Simulation summary

With r2SCAN, we obtain for MgHfPdIn (space group F-43m) a formation energy per atom of -0.40 eV per atom. With SG4, we obtain for SnGe₄SSe₄ (space group #160) (remark: doubtful: it relaxed to a cell whose proportions differ from the given one's by over 8%) a volume of 21.8 Å^3/atom. Calculations on Ga4Al3Sb4As3 (space group R3m) with MS-B86bl (remark: doubtful: it includes the strain energy of another functional's geometry) yield a formation energy per atom of -0.26 eV per atom. Calculations on CaMg₃Se₄ (space group #8) (-3.6% [010] uniaxial strain) with r2SCAN yield a longest Mg–neighbour distance in the first coordination sphere of 2.660 angstrom and an average strain perpendicular to the loading direction of 1.222 %. Calculations on Ca₃In₃S₃I₂Cl (space group #8) with rVV10 yield a volume of 30.9 Å^3/atom. Calculations on Ti₄PAsBiSb (space group #10) (+1.5% equibiaxial strain in (001)) with MACE-MPA-0 (machine-learned potential) yield a lowest Γ-point phonon frequency excluding acoustic modes (imaginary reported as negative) of 58.40 1/cm. Calculations on Ti₂PSe₂ (space group #12) with HSE06+D3(BJ) yield an average DOS within approximately ±0.4 eV of the Fermi level of 0.293 states/eV per atom. Calculations on Sr₂GaNbO₆ (space group #87) with LDA yield a volume of 11.9 Å^3/atom. With HSE06, we obtain for RbLiCl2 (space group Cmcm) a calculated minimum direct energy gap of 6.517 eV. Calculations on PtCu (space group #129) (in the PtAu lattice) with r2SCAN yield a nearest-neighbor distance averaged over all atoms of 2.749 angstrom and a mean distance d_avg of the 12 nearest atoms from the Cu site of 2.864 angstrom. With r2SCAN, we obtain for NbW₄MoC₆ (space group #187) an a of 2.931 angstrom, a lattice parameter c of 17.05 angstrom, a ρ of 13.04 g/cm^3 and a nearest-neighbor distance averaged over all atoms of 2.195 angstrom. Calculations on Ba2RhPd (space group R3m) (+1.5% uniaxial strain along [1-100]) with r2SCAN yield an a of 4.535 angstrom, a lattice parameter c of 26.06 angstrom, a ρ of 5.255 g/cm^3, a nearest-neighbor distance averaged over all atoms of 2.933 angstrom, a minimum distance from Ba to its nearest neighbors of 3.270 angstrom and a longest Ba–neighbour distance in the first coordination sphere of 3.337 angstrom. Calculations on ScNaSSe (space group #160) with r²SCAN-L yield a volume of 23.7 Å^3/atom. With r2SCAN, we obtain for GaTaO₄ (space group #109) a volume of 10.8 Å^3/atom. Calculations on SrAl₂O₄ (space group #5) (-0.75% equibiaxial strain in (010)) with rigid-ion Morse (force field) yield a volume of 13.2 Å^3/atom. Measurements on unstrained SrAl2O4 (P21) find a volume of 13.71 Å³/atom (diffraction). Calculations on NbPt₂ (space group #71) (sheared by +3% between the [100] and [001] axes) with PBEsol (remark: without LO-TO splitting) yield a maximum zone-center phonon frequency (no LO-TO splitting) of 199 1/cm.